Simulation summary

With HSE06, we obtain for orthorhombic CuAsTe [No. 62] a mean atomic volume of 25.0 Å³ per atom. With HSE06, we obtain for rhombohedral TiNa2TeO6 [No. 146] (-1.6% (0001) biaxial strain) a mean atomic volume of 12.1 Å³ per atom. Calculations on rhombohedral Hg7Se6Te [No. 160] (P = 1.5 GPa) with SevenNet-0+D3(BJ) (machine-learned potential) yield a mean atomic volume of 29.5 Å³ per atom. Measurements on Na2TeO4 (Pbcn) find a volume of 13.22 Å³/atom (diffraction). With mBEEF, we obtain for Na2TeO4 [I4/mmm] a mean atomic volume of 12.8 Å³ per atom. With r²SCAN+D4, we obtain for tetragonal LaO2 [No. 139] a mean atomic volume of 13.5 Å³ per atom. Calculations on tetragonal Sn2ZrHfSe8 [No. 119] with PBEsol yield a mean atomic volume of 27.0 Å³ per atom. With HISS, we obtain for tetragonal Co3Fe2Mn [No. 123] (+2.4% (110) biaxial strain) a mean atomic volume of 12.7 Å³ per atom. In experiments on unstrained CdS (P63mc), the volume is 25.12 Å³/atom (diffraction). Calculations on wurtzite CdS (+1.5% uniaxial deformation along [1-100]) with PET-OMat-S (machine-learned potential) yield a mean atomic volume of 26.3 Å³ per atom. Calculations on rhombohedral Ga6InN5As2 [No. 160] with PET-MAD-S 1.6 (machine-learned potential) yield a mean atomic volume of 14.7 Å³ per atom. With PET-MAD-S 1.6 (machine-learned potential), we obtain for orthorhombic MgFr2Te2 [No. 72] a mean atomic volume of 46.5 Å³ per atom. Calculations on monoclinic AlGaP2 [No. 12] with LDA yield a mean atomic volume of 20.3 Å³ per atom. With MACE-MPA-0 (machine-learned potential), we obtain for orthorhombic Zr3SiSe [No. 63] a mean atomic volume of 20.5 Å³ per atom. Calculations on InGa3PSb2As [Pmm2] with PBEsol yield a mean atomic volume of 26.2 Å³ per atom. Calculations on tetragonal Al2CuV [No. 123] with PET-MAD-S 1.6 (machine-learned potential) yield a mean atomic volume of 13.3 Å³ per atom. Calculations on monoclinic AsNO [No. 9] with r2SCAN yield a mean atomic volume of 15.0 Å³ per atom. With TPSSh, we obtain for K3P [P63/mmc] a mean atomic volume of 36.1 Å³ per atom. Calculations on tetragonal Al5ZrY4 [No. 123] with HSE06 yield a mean atomic volume of 22.4 Å³ per atom. Calculations on trigonal B4P3Sb [No. 156] (-0.5% uniaxial deformation along [1-100]) with PBEsol yield a mean atomic volume of 13.0 Å³ per atom. Calculations on tetragonal Al2Ru3W [No. 123] with PET-MAD-S 1.6 (machine-learned potential) yield a mean atomic volume of 13.8 Å³ per atom. Calculations on monoclinic ScGe2SbTe5 [No. 8] with ωB97X yield a mean atomic volume of 33.1 Å³ per atom. Calculations on HgZn4Te3S2 [P1] with r2SCAN yield a mean atomic volume of 25.7 Å³ per atom. Calculations on cubic In2Ni [No. 225] with SevenNet-l3i5 (machine-learned potential) yield a mean atomic volume of 20.3 Å³ per atom. Calculations on rhombohedral Zn2Hg2CdTe5 [No. 160] with r²SCAN+D3(BJ) yield a mean atomic volume of 32.0 Å³ per atom. With HSE06, we obtain for monoclinic InSbTe2 [No. 12] a mean atomic volume of 32.2 Å³ per atom. With LDA, we obtain for orthorhombic Hg2Cd2S3Se [No. 38] a mean atomic volume of 25.4 Å³ per atom. With HSE06, we obtain for trigonal OsBaAsO6 [No. 149] (remark: not the ground state) a mean atomic volume of 14.4 Å³ per atom. Calculations on monoclinic Pt3NiLa4Si4 [No. 5] (P = 1.5 GPa) with vdW-DF3-opt2 yield a mean atomic volume of 21.2 Å³ per atom. With PET-OMAD-S (machine-learned potential), we obtain for tetragonal Al2MgGeN4 [No. 121] a mean atomic volume of 11.1 Å³ per atom. With PBEsol, we obtain for orthorhombic Pt3WMo2Nb6 [No. 71] a mean atomic volume of 16.4 Å³ per atom. Calculations on monoclinic Cd4SeS2Te [No. 6] with PBEsol yield a mean atomic volume of 27.7 Å³ per atom. With r2SCAN, we obtain for hexagonal WSi2C3 [No. 186] a mean atomic volume of 11.2 Å³ per atom. Measurements on unstrained Co3W (P63/mmc) find a volume of 11.69 Å³/atom (diffraction). With PBEsol, we obtain for D019 Co3W [No. 194] (-3% uniaxial deformation along [0001]) a mean atomic volume of 11.0 Å³ per atom.